DFT results

formula & symmetry & case & method & remark & result & lab value \\
\hline
Rb2In2TeS3 & C2/c & - & r2SCAN+rVV10 & - & compression modulus 22 GPa & - \\
Sr2Fe2O5 & Pbam & temperature: 300 & Boltzmann equation in r2SCAN & without scattering by spins & r2SCAN direction-averaged lattice thermal conductivity κ_L at room temperature 4.42 W/(m·K); lattice thermal conductivity along the least conductive direction at room temperature (BTE, r2SCAN) 4.01 W/(m·K); max/min LTC anisotropy at room temperature (DFT-r2SCAN + BTE) 1.17 & - \\
monoclinic WO3 & P21/c & - & DFT-r2SCAN & - & theoretical density 7.16 g/cm^3 & density = 7.21 g/cm³ (γ, monoclinic, distorted ReO3 type, 295 K) \\
ordered Ga0.5Al0.5N & P3m1 & - & DFT-HSE06 & - & calculated minimum direct energy gap 4.21 eV; calculated band gap in the presence of spin-orbit coupling 4.20 eV & - \\
Ti3NiN & Cmcm & - & DFT-r2SCAN & - & magnetic moment 0.00 μ_B/atom & - \\
Sr4La4Al6HfWO24 & C2/m & - & DFT-r2SCAN & - & compression modulus 189 GPa & - \\
LaPd2PtB & P4mm & - & phonons alone in r2SCAN, at 300 K & - & electronic mean free path ℓ at room temperature calculated with r²SCAN 22.3 nm & - \\
Cs4Cu2Cd5S8 & C2 & temperature: 300 & Boltzmann equation in the hybrid HSE06 & - & average lattice thermal conductivity at room temperature from the Boltzmann transport equation (HSE06) 0.41 W/(m·K); lattice thermal conductivity along the least conductive direction at room temperature (BTE, HSE06) 0.26 W/(m·K); max/min LTC anisotropy at room temperature (DFT-HSE06 + BTE) 1.92; mean phonon Γ/ω (HSE06, 300 K) 5.7 %; off-diagonal share of the phonon thermal conductivity at room temperature calculated with HSE06 42 % & - \\
RbVCl6 & C2/c & (31-5) surface & r2SCAN+rVV10 & - & surface formation energy 0.21 J m-2 & - \\
Ta4Ga2C & Fd-3m & - & DFT-r2SCAN & - & V/N 14.9 Å³/atom & - \\
Ag2WSe4 & I-42m & - & DFT-HSE06 & - & calculated E_g 1.69 eV & - \\
SrPd2Al2 & I4/mmm & - & r2SCAN, from the optical spectrum & - & intraband plasma energy ħω_p 5.68 eV & - \\
NiSn & P63/mmc & (11-23) surface, no spin & DFT-r2SCAN & - & surface formation energy 1.26 J m-2 & - \\
BeAlAsTe & P63mc & - & DFT-r2SCAN & - & calculated E_g 2.09 eV & - \\
SrZnOSe & R3m & - & rev-vdW-DF2 & - & magnetic moment 0.00 μ_B/atom & - \\
GeSe & R3m & - & DFT-r2SCAN & - & shear modulus of elasticity 21 GPa; Young modulus 52 GPa & - \\
ordered In0.5Al1.5O3 & R3 & carriers: electrons & a model fitted to full electron-phonon transport (PBEsol, on bands fitted to HSE06's) & - & n-type PF_max (averaged over directions, model fitted to full electron-phonon matrix elements) 5.3 μW/(cm K²) & - \\
LaGaTeO6 & P312 & (10-11) surface & DFT-r2SCAN & may be polar & surface formation energy 1.28 J m-2 & - \\
alpha-Gd2Si2O7 & - & - & DFT-r2SCAN & - & minimum optical phonon frequency at q = 0 43 cm^-1 & - \\
Zr2OsIrSb2 & P-4m2 & (201) surface & DFT-r2SCAN & - & surface formation energy 1.65 J m-2 & - \\
GeTe2O8 & C2/m & - & DFT-HSE06 & - & calculated minimum direct energy gap 2.82 eV & - \\
In2TiSe5 & P-1 & - & r2SCAN+rVV10 & - & compression modulus 48 GPa & - \\
Ba2Zn2BrF7 & P21/m & - & DFT-r2SCAN & - & formation energy per atom -3.21 eV per atom & - \\
Nb7V2O10 & P4/mmm & gap: HSE06, wavelength: 443, period: 100, width: 30, height: 150 & r2SCAN+U, with independent particles & - & n_film(443 nm) 2.40; Im(ñ) of the film at 443 nm 1.93 & - \\
KTlGa2Te3 & C2/m & (021) surface & r2SCAN+rVV10 & - & surface formation energy 0.37 J m-2 & - \\
TiNBr & P4/nmm & - & DFT-r2SCAN & - & V/N 21.6 Å³/atom & TiNBr (Pmmn): volume = 18.26 Å³/atom (diffraction) \\
PbSnGeTe3 & Cm & - & DFT-r2SCAN & - & formation energy per atom -0.25 eV per atom & - \\
Na2BiAsS4 & P1 & - & r2SCAN+rVV10 & - & shear modulus of elasticity 14 GPa; Young modulus 36 GPa & - \\
AuAlSnTe4 & P2/m & - & r2SCAN+rVV10 & - & phonon mean free path at 50% cumulative lattice thermal conductivity at room temperature (BTE, r2SCAN) 6.0 nm; 4-phonon to total scattering rate ratio for heat-carrying modes (phonon BTE, r2SCAN, 300 K) 18.3 % & - \\
NaSc2ZrO2N2 & R-3m & - & r2SCAN+rVV10 & - & ρλ product 25.5 10⁻¹⁶ Ω m²; minimum ρλ over the transport axes 17.0 10⁻¹⁶ Ω m²; spin polarization P of the electric current (P < 0 for minority spin) 0.00 % & - \\
MnPdPt2O6 & P2/m & - & DFT-HSE06 & without scattering by spins & BTE-calculated a-axis lattice thermal conductivity κ_L at room temperature at the HSE06 level 25.09 W/(m·K); κ_L along b at room temperature (BTE, HSE06) 34.15 W/(m·K); component of the lattice thermal conductivity tensor along c at room temperature (DFT-HSE06, BTE) 22.88 W/(m·K); direction-averaged LTC in the isotopically pure limit at room temperature (phonon BTE at the HSE06 level) 28.27 W/(m·K); largest principal value of the lattice thermal conductivity tensor at room temperature (HSE06, phonon BTE) 34.15 W/(m·K) & - \\
β-Sr2SiO4 & P21/c & - & DFT-r2SCAN & - & magnetic moment 0.00 μ_B/atom & - \\